Calculated properties

BaScAgSe3 (P2_1/m, monoclinic), biaxial ε∥ = +1.6%, (001) plane by r2SCAN meta-GGA -> maximum distance from Ba to its first-shell neighbors 3.409 Å, lattice strain perpendicular to the (001) planes -1.183 %
Y8P4TeSe3 (Imm2, orthorhombic) by r2SCAN meta-GGA -> density of states within about 0.4 eV of the Fermi energy 0.356 states/eV per atom
Co5Ir (P4/mmm, tetragonal) by SCAN (remark: doubtful: it includes the strain energy of another functional's geometry) -> formation energy from the elements -0.02 eV/atom
Pt4SiGe3 (Pm) by GGA-PBEsol -> density of states within about 0.2 eV of the Fermi energy 0.242 states/eV per atom
CaB2Se4 (I4/m), on the lattice of CaB2S4 by HSE06 hybrid DFT -> average nearest-neighbor distance 2.161 Å, Se-site bond length averaged over the 2 nearest neighbours 2.036 Å
NiPd3InBi (P3m1, trigonal) by MACE-MPA-0 (machine-learned potential) -> mean atomic volume 17.4 Å³ per atom
CsBrF2 (R-3m, rhombohedral) by r2SCAN meta-GGA -> formation energy from the elements -1.95 eV/atom
SeS (P1, triclinic), at 6 GPa by r²SCAN+D4 -> me* 0.81 mₑ
Ni3RhPt2 (P3m1, trigonal) by HSE06 hybrid DFT -> density of states within about 0.2 eV of the Fermi energy 0.499 states/eV per atom, spin polarization near the Fermi level -20.82 %, maximum local spin moment 1.234 Bohr magnetons
LuOBr (Pmmn) by rVV10 -> K0 36 GPa
Cd2SnSe3 (P-3m1) by optPBE-vdW -> density of states within about 0.2 eV of the Fermi energy 0.112 states/eV per atom
VMoB2 (Amm2, orthorhombic) by PET-OMat-S (machine-learned potential) -> mean atomic volume 9.7 Å³ per atom
BaCoC2O6 (R-3m, rhombohedral), ferromagnetic (10-11) sheets with alternating magnetization by r2SCAN meta-GGA -> mean atomic volume 12.2 Å³ per atom
IrCu6 (R-3m, rhombohedral), uniaxially strained by -0.5% along [0001] by r2SCAN meta-GGA -> mean atomic volume 12.0 Å³ per atom
In5Te6 (C2/m, monoclinic), biaxial ε∥ = -4.5%, (010) plane by GGA-PBEsol -> density of states within about 0.4 eV of the Fermi energy 0.283 states/eV per atom, strain energy Es 28.59 meV atom⁻¹, average of the two in-plane principal stresses (tension taken as positive) -3.707 GPa
Sr4ZnCdSn4O2S12 (P-4, tetragonal), constrained to the Sr4ZnCdGe4O2S12 lattice by HSE06 hybrid DFT -> C33 98.81 GPa, C44 17.08 GPa, isotropic Poisson ratio (VRH) 0.338, polycrystalline longitudinal sound velocity 4.541 km s⁻¹, isotropic aggregate VS 2.244 km s⁻¹, ΘD (elastic) 260.6 K
MoCuO4 (Cmmm) by GGA-PBEsol -> magnetization M 0.05 μ_B/atom
TaNbSi3C5 (P3m1, trigonal), uniaxially strained by +1% along [1-100] by HSE06 hybrid DFT -> density of states within about 0.2 eV of the Fermi energy 0.215 states/eV per atom
Ni3Rh3Al2 (Pmmm, orthorhombic) by DFT-LDA -> magnetization M 0.04 μ_B/atom
alpha-GeSe (Pnma), -1.5% uniaxial strain along [010] by DFT-LDA -> calculated minimum direct band gap 0.657 eV [experiment: unstrained GeSe (Pnma): smallest direct gap = 1.15 eV (single crystal, room-temperature absorption)]
HfTiCoIn (P4mm, tetragonal) by HSE06 hybrid DFT (remark: doubtful) -> magnetization M 0.13 μ_B/atom
Ca2SeF2 (P-3m1, trigonal) by r2SCAN meta-GGA -> mean atomic volume 18.4 Å³ per atom
Cr3Si-type Nb3Rh by HSE06 hybrid DFT -> density of states within about 0.2 eV of the Fermi energy 0.339 states/eV per atom
LaCN2Cl (P2_1/m, monoclinic), biaxial ε∥ = -3.6%, (001) plane by vdW-DF -> me* 1.61 mₑ